Crystal, Symmetry, Case, Method, Remark, Result, measured
PbZn3S4, R3m, on the lattice of PbCd3S4, r²SCAN, -, mean electron mass 0.88 electron masses, -
ordered Cd0.5Mg0.5S0.5Se0.5, P3m1, -, GGA-PBEsol, -, lowest optical phonon at the zone centre (negative if imaginary) 47.74 cm⁻¹, -
CoFeB, Ima2, -, MACE-MPA-0 (machine-learned potential), -, volume 8.8 Å³ per atom, -
Y2Ga3N5, Immm, -, GGA-PBE, -, mean electron mass 0.08 electron masses, -
Ruddlesden-Popper La2CoO4, I4/mmm, -, GGA-PBE, -, spin polarisation near the Fermi level -67.98 %; largest spin moment on one atom 1.772 μB, La2CoO4 (Cmce): ordered moment = 2.9 μB (for Co)
ScZnAlC2, P-4m2, at p = 4.5 GPa, GGA-PBEsol, -, volume 12.7 Å³ per atom, -
MoNi, R-3m, on the lattice of MoCu, GGA-PBEsol, -, net moment 0.00 μB per atom, -
Na2Nb2O3Se3, R3, -, r²SCAN+D3(BJ), -, mean electron mass 0.99 electron masses, -
NbC, P-6m2, on the lattice of NbN, PBE+rVV10L, -, calculated band gap 0.00 eV, "unstrained NbC (phase not stated): band gap = 0 eV (a metal, no gap)"
anatase titanium dioxide, I41/amd, (001)-plane biaxial strain: +3%, GGA-PBEsol, -, calculated band gap 1.83 eV, "unstrained TiO2 (anatase, I41/amd): band gap = 3.2 eV (bulk value)"
CaGa2Al2, C2/m, -, SevenNet-l3i5 (machine-learned potential), -, volume 21.0 Å³ per atom, CaGa2Al2 (I4/mmm): volume = 20.16 Å³/atom (diffraction)
ordered W0.5Mo0.5Se2, P-6m2, "(0001) biaxial strain, ε∥ = -3.6%, ε⊥ = 0", GFN1-xTB (tight binding), doubtful: it relaxed to a cell whose proportions differ from the given one's by over 8%, "energy relative to the unstrained cell 29.95 meV/atom; mean in-plane stress, positive in tension -7.402 GPa", -
HgCd5Se2Te4, P3m1, -, Stillinger-Weber (force field), -, shear modulus (Hill average) 21.15 GPa; Young's modulus (Hill average) 54.95 GPa; elastic constant C11 75.52 GPa; elastic constant C12 32.84 GPa; elastic constant C13 28.81 GPa; elastic constant C33 78.74 GPa, -
VW4Si10, I4/mmm, at p = 6 GPa, GGA-PBE, -, density of states within about 0.4 eV of the Fermi level 0.206 states/eV per atom, -
AgInTe2, P4/mmm, -, r²SCAN, -, density 7.277 g/cm³; mean distance to the nearest neighbour 2.984 Å; lattice constant a 4.274 Å; lattice constant c 5.969 Å; shortest distance from Ag to another atom 2.984 Å, "AgInTe2 (chalcopyrite, I-42d): density = 6.12 g/cm³ (X-ray)"
Ta3WC2N2, Cm, "(100) biaxial strain, ε∥ = +2.4%, ε⊥ = 0", PET-OMAD-S (machine-learned potential), -, "energy relative to the unstrained cell 27.03 meV/atom; mean in-plane stress, positive in tension 15.85 GPa", -
B3Sb2As, Imm2, -, r²SCAN, -, energy of formation 0.22 eV per atom, -
CuGa2Al3O8, Cm, -, GGA-PBEsol, doubtful: the gap is so narrow that the bands may be crossed or inverted, calculated band gap 0.06 eV, -
Ba2SrZr3O9, Cmmm, -, HSEsol, -, calculated band gap 4.62 eV, -
tungsten (W), Im-3m, -, r²SCAN, -, bulk modulus 331 GPa, bulk modulus = 323 GPa (298 K)
zinc-blende InSb, F-43m, -, GGA-PBE, -, lattice constant a 6.636 Å; density 5.378 g/cm³; mean distance to the nearest neighbour 2.873 Å; shortest distance from In to another atom 2.873 Å, "a = 6.479 Å (298 K), density = 5.775 g/cm³ (298 K)"
lithium aluminum hexahydride (Li3AlH6), R-3, "uniaxial ε_[0001] = +3%, ε⊥ = 0", MS2, -, hole mass (harmonic mean over directions) 1.030 m_e, -
ordered W0.5Mo0.5S2, P-6m2, -, LDA, -, mean electron mass 0.53 electron masses, -
perovskite potassium tantalate, -, under uniaxial strain of -4.5% in the [111] direction, GGA-PBE, -, "energy relative to the unstrained cell 21.98 meV/atom; uniaxial stress, positive in tension -11.77 GPa", -